[MACE-MPA-0 (machine-learned potential)] Mo4NiPtAg2 (Pmm2), 1 + 1 superlattice: cell volume per atom = 15.4 Å^3/atom
[r²SCAN+D3(BJ)] In3Mg3SiGe (Pm, No. 6), 1/1 SL (remark: doubtful: it includes the strain energy of another functional's geometry): heat of formation = 0.03 eV per atom
[LDA] GaTe, 2D sheet, bilayer, parallel stacking, Te above a hollow site (remark: doubtful): IP = 5.05 eV
[r²SCAN] In3PAs2 (Imm2, No. 44): theoretical energy gap = 0.41 eV; vs observed: In3PAs2 (alloy, F-43m): band gap 0.7 eV (0 K, transmission edge and photoluminescence)
[PET-MAD-S 1.6 (machine-learned potential)] PbSi2Ge3 (Imm2, No. 44): heat of formation = 0.12 eV per atom
[PBEsol] anatase HfO2: cell volume per atom = 13.8 Å^3/atom; vs observed: HfO2 (P21/c): volume 11.53 Å³/atom (diffraction)
[HSE06@PBE] WSSe, sheet, two layers, turned 180°, S over Se: theoretical energy gap = 1.57 eV
[r²SCAN+D3(BJ)] InGaSSe, sheet (remark: doubtful): IP = 6.07 eV